Simulation summary

When theta-TaN (+3.6% strain applied along the [0001] axis) is calculated with PBEsol (remark: without LO-TO splitting), the highest-frequency Γ mode without LO–TO splitting is 500 cm^-1.
When zinc-blende Sn0.5Ge0.5 (4 GPa) is calculated with PBEsol (remark: without LO-TO splitting), the highest-frequency Γ mode without LO–TO splitting is 250 cm^-1.
When a 2D slab of ordered WSe1.5S0.5 is calculated with PBE (remark: without LO-TO splitting), the highest-frequency Γ mode without LO–TO splitting is 382 cm^-1.
When MgBrI [P3m1] (+0.8% strain applied along the [11-20] axis) is calculated with PBE+D3(BJ) (remark: without LO-TO splitting), the highest-frequency Γ mode without LO–TO splitting is 277 cm^-1.
When FePI [Pmn21] (-1% strain applied along the [010] axis) is calculated with MACE-MPA-0 (machine-learned potential) (remark: doubtful: it relaxed to a cell whose proportions differ from the given one's by over 8%; without LO-TO splitting), the highest-frequency Γ mode without LO–TO splitting is 250 cm^-1.
We ran PET-OMAD-S (machine-learned potential) on Ba2LaTaO6 (barium lanthanum tantalum oxide) [R-3] (+4.5% (0001) biaxial strain, out-of-plane dimension fixed) (remark: without LO-TO splitting) and found that its highest-frequency Γ mode without LO–TO splitting is 674 cm^-1.
We ran PBE on Bi2O2Se [I4/mmm] (4.5 GPa) (remark: without LO-TO splitting) and found that its highest-frequency Γ mode without LO–TO splitting is 443 cm^-1.
We ran PBE on SnSe2 (tin selenide) [P42/mnm] (remark: without LO-TO splitting) and found that its highest-frequency Γ mode without LO–TO splitting is 192 cm^-1.
When Mg3GaAlO6 (magnesium gallium aluminum oxide) [R3m] is calculated with MACE-MPA-0 (machine-learned potential) (remark: without LO-TO splitting), the highest-frequency Γ mode without LO–TO splitting is 648 cm^-1.
We ran PBEsol on Ca2PbZrO6 (calcium lead zirconium oxide) [Fm-3m] (remark: without LO-TO splitting) and found that its highest-frequency Γ mode without LO–TO splitting is 831 cm^-1.
When B2 AlPd [Pm-3m] (+1.6% strain applied along the [110] axis) is calculated with PBEsol (remark: without LO-TO splitting), the highest-frequency Γ mode without LO–TO splitting is 247 cm^-1.
When TiWO5 (titanium tungsten oxide) [Pmc21] is calculated with PET-OMat-S (machine-learned potential) (remark: without LO-TO splitting), the highest-frequency Γ mode without LO–TO splitting is 998 cm^-1.
When ordered Hf0.5Ti0.5Cl4 [P2] (+1.5% strain applied along the [001] axis) is calculated with PBE+D3(BJ) (remark: without LO-TO splitting), the highest-frequency Γ mode without LO–TO splitting is 440 cm^-1.
We ran PBE on LiOsPb2O6 [Fm-3m] (remark: without LO-TO splitting) and found that its highest-frequency Γ mode without LO–TO splitting is 758 cm^-1.
When hcp Ru (shear strain of +2.25% between the [0001] and [1-100] directions) is calculated with MACE-MPA-0 (machine-learned potential) (remark: without LO-TO splitting), the highest-frequency Γ mode without LO–TO splitting is 206 cm^-1.
When CuFeOS [P3m1] is calculated with CHGNet 0.3.0 (machine-learned potential) (remark: not the ground state; without LO-TO splitting), the highest-frequency Γ mode without LO–TO splitting is 312 cm^-1.
We ran PBE+D3(BJ) on L1₀-ordered AuAg (-3% strain applied along the [100] axis) (remark: without LO-TO splitting) and found that its highest-frequency Γ mode without LO–TO splitting is 171 cm^-1.
When HfZrS4 [P-4m2] is calculated with PET-OMAD-S (machine-learned potential) (remark: without LO-TO splitting), the highest-frequency Γ mode without LO–TO splitting is 373 cm^-1.
When MgSiO3 (R-3) is measured, the highest zone-centre phonon is 802 cm⁻¹ (powder, 293 K, Raman spectroscopy). When MgSiO3 [Imm2] (started as Cm) is calculated with PBEsol (remark: without LO-TO splitting), the highest-frequency Γ mode without LO–TO splitting is 878 cm^-1.
We ran PBEsol on chalcopyrite MgSiAs2 [I-42d] (remark: without LO-TO splitting) and found that its highest-frequency Γ mode without LO–TO splitting is 389 cm^-1.
We ran GFN1-xTB (tight binding) on ordered Ga0.75Al0.25As [I-42m] (biaxially strained by +0.5% in the (100) plane) (remark: without LO-TO splitting) and found that its highest-frequency Γ mode without LO–TO splitting is 320 cm^-1.
When W3ReO12 (tungsten rhenium oxide) [Amm2] is calculated with PET-OMAD-S (machine-learned potential) (remark: without LO-TO splitting), the highest-frequency Γ mode without LO–TO splitting is 1005 cm^-1.
When Sc3AlN4 [I4/mmm] (+0.5% biaxial strain in the (001) plane) is calculated with r2SCAN (remark: without LO-TO splitting), the highest-frequency Γ mode without LO–TO splitting is 621 cm^-1.
We ran GFN1-xTB (tight binding) on VN (vanadium nitride) [P63/mmc] (biaxially strained by -2% in the (0001) plane) (remark: without LO-TO splitting) and found that its highest-frequency Γ mode without LO–TO splitting is 393 cm^-1.